{"compound": "ZrTaN2", "space_group": "Pmma", "method": "LAK", "computed band gap [eV]": 0.0}
{"compound": "BaSrSe2O8", "space_group": "P-3m1", "method": "SCAN", "computed band gap [eV]": 4.5}
{"compound": "Tl2InBr4Cl", "space_group": "I4mm", "system": "on the lattice of Cs2InBr4Cl", "method": "MVS", "computed band gap [eV]": 3.7}
{"compound": "TaNbPt8", "space_group": "Cmmm", "method": "HSE06", "computed band gap [eV]": 0.0}
{"compound": "Hg2CdO3", "space_group": "Cmc21", "system": "using the Hg2ZnO3 cell parameters", "method": "B1WC", "remark": "doubtful", "computed band gap [eV]": 0.8}
{"compound": "Cd2Zn2Se3Te", "space_group": "P3m1", "method": "HSE06", "computed band gap [eV]": 0.8}
{"compound": "1T-zirconium ditelluride", "system": "[11-20] axis strained uniaxially by +1%", "method": "HSE06+D3(BJ)", "computed band gap [eV]": 0.0}
{"compound": "Cd2Mg4S5Se", "space_group": "P3m1", "method": "MS0", "computed band gap [eV]": 1.9}
{"compound": "SiCP2", "space_group": "Pmn21", "method": "PBEsol", "computed band gap [eV]": 0.0}
{"compound": "Cs2BaClI3", "space_group": "Immm", "method": "LDA", "computed band gap [eV]": 3.4}
{"compound": "Ag7In", "space_group": "Pmmm", "system": "using the Ag7Al cell parameters", "method": "HSE12s", "computed band gap [eV]": 0.0}
{"compound": "C20Br14N4", "space_group": "P-1", "system": "pressurized to 3 GPa", "method": "TASK", "computed band gap [eV]": 1.5}
{"compound": "IrC6N6H3", "space_group": "P-31m", "method": "HSE06", "computed band gap [eV]": 7.0}
{"compound": "C2HgN2S2", "space_group": "Cmce", "method": "evGW0@r²SCAN", "computed band gap [eV]": 3.4}
{"compound": "CdCN2", "space_group": "R-3m", "method": "HSE06", "computed band gap [eV]": 3.6}
{"compound": "C3H9ISn", "space_group": "P21/m", "system": "pressurized to 3 GPa", "method": "HSE06+D3(BJ)", "computed band gap [eV]": 4.4}
{"compound": "Cr3W6Mo2", "space_group": "C2/m", "method": "HISS", "computed band gap [eV]": 0.0}
{"compound": "BST50 (BaSrTi2O6)", "space_group": "R3m", "method": "LDA (VWN)", "computed band gap [eV]": 2.1, "expt.": "Ba0.5Sr0.5TiO3 (alloy, Pm-3m): optical gap = 3.96 eV (film)"}
{"compound": "moissanite-6H (silicon carbide)", "system": "shear strain of +2.25% between the [1-100] and [11-20] directions", "method": "HLE17", "computed band gap [eV]": 2.7, "expt.": "unstrained SiC (6H, P63mc): band gap = 3.0 eV (UV-Vis-NIR transmission)"}
{"compound": "K2HgSiSSe3", "space_group": "Cm", "method": "r²SCAN", "computed band gap [eV]": 0.9}
{"compound": "COSe", "space_group": "R3m", "method": "TASK", "computed band gap [eV]": 5.3}
{"compound": "BaAl2ZrO6", "space_group": "P4/mmm", "method": "HSE06", "computed band gap [eV]": 3.0}
{"compound": "TiVPtS6", "space_group": "Cm", "system": "-1% (010) biaxial strain", "method": "r²SCAN+D3(BJ)", "computed band gap [eV]": 0.0}
{"compound": "C6FI2N3O6", "space_group": "C2", "system": "at 2 GPa", "method": "HSE06+D3", "computed band gap [eV]": 2.7}
{"compound": "TeBr", "space_group": "C2/m", "method": "r²SCAN+rVV10", "computed band gap [eV]": 0.9}
{"compound": "wolframite-type scandium tantalate", "system": "[010] axis strained uniaxially by +1.2%", "method": "r²SCAN", "computed band gap [eV]": 4.6}
{"compound": "Bi2Ge3O9", "space_group": "P63/m", "system": "-3.6% (11-20) biaxial strain, out-of-plane dimension fixed", "method": "HSE06+D3(BJ)", "computed band gap [eV]": 4.4}
{"compound": "SrCa3Ru2Ga2", "space_group": "Cm", "method": "HSE06", "computed band gap [eV]": 0.0}
{"compound": "Sb4S3", "space_group": "R-3m", "system": "+2% (0001) biaxial strain", "method": "HSE06", "computed band gap [eV]": 0.0}
{"compound": "IrPtAg3Al5", "space_group": "P4mm", "method": "HSE06", "computed band gap [eV]": 0.0}
{"compound": "LaNb2Si2C", "space_group": "P4/mmm", "method": "r²SCAN+rVV10", "computed band gap [eV]": 0.0}
{"compound": "C12H12S4", "space_group": "P21/c", "system": "pressurized to 1 GPa", "method": "r²SCAN+D3(BJ)-ATM", "computed band gap [eV]": 1.5}